At the PBEsol level, MnCoGe [P6̄2m, No. 189] shows a c13 of 158.6 GPa, a c33 of 224.3 GPa, a c44 of 92.96 GPa, a maximum site-projected spin moment of 3.117 μB, a νH of 0.337 and a longitudinal sound speed in the polycrystalline material of 5.558 km/s. Experiment gives MnCoGe (hexagonal Ni2In-type, P63/mmc) an ordered moment of 2.4 μB (for Mn, NMR).
According to PET-OMat-S (machine-learned potential), the (110) Nb₅Cu surface [P4/mmm, No. 123] (9.3-Å-thick slab) has a surface energy per unit area of 2.1 J m⁻².
According to r2SCAN, the Ga(Tl) defect in pyrochlore Tl₂Pt₂O₇ (1 of 8 replaced) has a ΔE_sub of -2.0 eV.
At the PBEsol level, the (100) PtSnS surface [Pca2₁, No. 29] (9.2-Å-thick slab) shows an ionisation energy of 4.6 eV.
At the r2SCAN level, the neutral V(Si) defect in BaNi₂Si [P6₃/mmc, No. 194] (32 atoms/cell) shows a density of states within about 0.4 eV of the Fermi energy of 0.659 states/eV per atom.
At the optPBE-vdW level, the Ag(Fe) defect in B2 iron monosilicide (12.5% Ag substitution) shows a spin polarization around the Fermi energy of 34.98 %, a net spin magnetization integrated over the cell of 2.04 μB and a maximum site-projected spin moment of 0.599 μB.
According to HSEsol, the (100) surface of Pd3Ag4 [Immm] (7.0 Å film) (remark: doubtful: it includes the strain energy of another functional's geometry) has a surface energy per unit area of 1.4 J m⁻².
According to PBEsol, CdHg₃S₄ [P4̄3m, No. 215] has a formation energy of -0.3 eV/atom.
According to r2SCAN, the (110) Nb₃Ru₄Al surface [P4/mmm, No. 123] (6.5-Å-thick slab) has an average nearest-neighbor distance of 2.616 Å, a separation of the film's two opposite outermost atomic planes of 4.590 Å and a minimum interatomic distance of 2.550 Å.
At the r2SCAN level, the (100) Mg₃ZnO₄ surface [P4/nmm, No. 129] (7.5-Å-thick slab) shows a surface energy per unit area of 2.3 J m⁻².
According to PBEsol, an atomically thin sheet of gallium trichloride has an ionisation energy of 7.9 eV.
According to HSE06, TaNbPd₆ [P6̄m2, No. 187] has a density of states within about 0.4 eV of the Fermi energy of 0.363 states/eV per atom, a Hill-averaged shear modulus GH of 92.84 GPa, a Hill-averaged Young's modulus of 244.3 GPa, a largest normal-mode wavenumber at the simulation cell's Brillouin-zone center of 241.3 cm^-1, a νH of 0.316 and a longitudinal sound speed in the polycrystalline material of 5.254 km/s.